Simulation summary

With PBEsol, we obtain for wolframite-type ScTaO4 [P2/c] a volume of 12 Å³ per atom.
With PBEsol, we obtain for AlAgSiO4 [I-4] a volume of 13 Å³ per atom.
With Tersoff (force field), we obtain for GeSi3 [Cmcm] (-2.25% biaxial strain in the (001) plane) a volume of 20 Å³ per atom.
With r²SCAN, we obtain for zinc-blende SnSi a volume of 27 Å³ per atom.
With LDA, we obtain for Sn2ZnMgAs4 [I-4] (+1% isotropic strain within the (100) plane) a volume of 26 Å³ per atom.
Calculations on AlAg2MgBa [I-4m2] with PET-MAD-S 1.6 (machine-learned potential) yield a volume of 25 Å³ per atom.
Calculations on GaCo2Y2 [Immm] with r²SCAN yield a volume of 18 Å³ per atom.
Calculations on Zn2Cd3S4Te [Imm2] with SevenNet-l3i5 (machine-learned potential) yield a volume of 25 Å³ per atom.
Calculations on Ti2PtCuAl2 [P-6m2] with MACE-MPA-0 (machine-learned potential) yield a volume of 15 Å³ per atom.
With HSE06, we obtain for Sc2GeO5 [Cmc21] a volume of 12 Å³ per atom. In the lab, Sc2GeO5 (C2/c) shows a volume of 12.69 Å³/atom (diffraction).
Calculations on AuPS2 [Pm] with optB86b-vdW yield a volume of 22 Å³ per atom.
Calculations on SrBaFr2F6 [Fm-3m] (-2% isotropic strain within the (111) plane) with PET-MAD-S 1.6 (machine-learned potential) yield a volume of 24 Å³ per atom.